Task: estimate the PBE result for TmSc2CoGe3 (C2/m).
Answer: ΔE_f -0.77 eV per atom

Task: estimate the PET-OMat-S (machine-learned potential) result for GeSb2Se4 (I-4m2) (at 2 GPa).
Answer: atomic volume 25.8 Å^3/atom

Task: estimate the PBEsol result for Cs2LiAlH6 (Fm-3m).
Answer: lowest optical phonon frequency at Γ (imaginary shown as negative) 88.47 cm^-1

Q: What does rigid-ion Morse (force field) give for TiMg2GeO6 (R3, rhombohedral)?
A: The G_VRH is 84.61 GPa, the polycrystalline Young's modulus (Hill) is 218.7 GPa, the elastic modulus C11 is 349.6 GPa, the elastic modulus C12 is 136.4 GPa, the elastic modulus C13 is 85.54 GPa and the elastic modulus C33 is 284.2 GPa.

Task: estimate the PBE+U result for VTl6O5 (I4mm, tetragonal).
Answer: highest spin moment of any atom 0.970 Bohr magnetons

Q: What does r2SCAN give for orthorhombic Ca2Ge ((001) plane strained biaxially by -1%)?
A: The atomic volume is 27.5 Å^3/atom.
Experimentally, unstrained Ca2Ge (P63mc) has a volume of 31.39 Å³/atom (diffraction).

Task: estimate the r2SCAN result for a freestanding sheet of WTaSe4 (uniaxially strained by +2.4% along a shortest lattice vector).
Answer: DOS within ~0.2 eV of E_F 0.438 states/eV per atom

Q: What does PBE give for R8 Ge (at 2.5 GPa)?
A: The atomic volume is 20.7 Å^3/atom.
Measurements on Ge (Fd-3m) at ambient pressure find a volume of 22.63 Å³/atom (diffraction).

Q: What does RPBE give for MnNa6Te4 (P63mc, hexagonal) (spin polarization neglected)?
A: The theoretical band gap is 0.00 eV.

Q: What does PBEsol give for rutile MgF2 (P42/mnm) (on the lattice of FeF2)?
A: The G_VRH is 43.87 GPa, the polycrystalline Young's modulus (Hill) is 108.9 GPa, the elastic modulus C11 is 106.8 GPa, the elastic modulus C12 is 64.63 GPa and the elastic modulus C13 is 39.77 GPa.
As measured, unstrained MgF2 (P42/mnm) has a shear modulus of 53.9 GPa, a Young's modulus of 114.37 GPa (polycrystal, hot-pressed) and a C11 of 140.8 GPa (single crystal, 300 K). As measured, unstrained MgF2 (sellaite, P42/mnm) has a C12 of 89.5 GPa (single crystal). As measured, unstrained MgF2 (tetragonal, P42/mnm) has a C13 of 61.5 GPa (single crystal, 298 K).

Task: estimate the r2SCAN result for ZnCu2Ni (P4/mmm, tetragonal) (under biaxial strain of +2% in the (001) plane, other dimensions fixed).
Answer: theoretical band gap 0.00 eV

Q: What does PBE give for SnGe2Se3 (C2/m, monoclinic) ((010) plane strained biaxially by +2.25%)?
A: The atomic volume is 25.3 Å^3/atom.

Q: What does MACE-MPA-0 (machine-learned potential) give for D022 Al3Ti ((001) plane strained biaxially by -3%)?
A: The atomic volume is 14.9 Å^3/atom.

Task: estimate the PBE+D3 result for alpha-BeCl2 (Ibam, orthorhombic).
Answer: lowest optical phonon frequency at Γ (imaginary shown as negative) 61.23 cm^-1 and direction-averaged optical dielectric constant 2.575

Task: estimate the PET-OMat-S (machine-learned potential) result for MnFeCoNi (Pmm2).
Answer: ΔE_f 0.02 eV per atom

Task: estimate the PBE result for Pb3Cd3S2Se4 (P4mm) (+1.6% biaxial strain in the (110) plane).
Answer: ΔE vs. the undeformed cell 4.158 meV per atom and average in-plane stress (tensile positive) 1.604 GPa

Q: What does PBEsol give for ZnCuSi2O6 (R3, rhombohedral)?
A: The ΔE_f is -2.05 eV per atom.

Task: estimate the PBEsol result for K3ZnH5 (I4/mcm) (+1.5% biaxial strain in the (001) plane).
Answer: atomic volume 16.8 Å^3/atom
Measurements on unstrained K3ZnH5 (I4/mcm) find a volume of 17.83 Å³/atom (diffraction).

Q: What does PBE give for ZnCu2MgO4 (P3m1, trigonal)?
A: The DOS within ~0.2 eV of E_F is 0.757 states/eV per atom.

Q: What does PET-OMat-S (machine-learned potential) give for ZnCd2MgS4 (P3m1, trigonal)?
A: The G_VRH is 19.78 GPa, the polycrystalline Young's modulus (Hill) is 53.07 GPa, the elastic modulus C11 is 81.56 GPa, the elastic modulus C12 is 43.67 GPa, the elastic modulus C13 is 38.68 GPa and the elastic modulus C33 is 97.30 GPa.

Task: estimate the PBEsol result for CuPt-ordered In0.5Ga0.5Sb ((11-20) plane strained biaxially by +2%).
Answer: DOS within ~0.2 eV of E_F 0.035 states/eV per atom, ΔE vs. the undeformed cell 7.145 meV per atom and average in-plane stress (tensile positive) 1.767 GPa

Task: estimate the PBE result for FeMnLiNi (Pmmm).
Answer: atomic volume 12.2 Å^3/atom

Task: estimate the PBE result for a sheet of GeS.
Answer: IP 5.09 eV

Q: What does rev-vdW-DF2 give for Hf4SSe7 (Cm) (+2.4% biaxial strain in the (100) plane)?
A: The hole effective mass m_h* harmonically averaged over directions is 0.444 m₀.